Simulation summary

## lonsdaleite germanium, (11-20) plane strained biaxially by +2.4%
Tersoff (force field) results
remark: without LO-TO splitting
top zone-centre optical mode: 324 cm⁻¹
measured: unstrained Ge (4-layer polytype, P63/mmc): highest zone-centre phonon = 299 cm⁻¹ (powder, Raman)

## Ba3Cr2S6 [I4/mmm]
PET-OMat-S (machine-learned potential) results
remark: without LO-TO splitting
top zone-centre optical mode: 383 cm⁻¹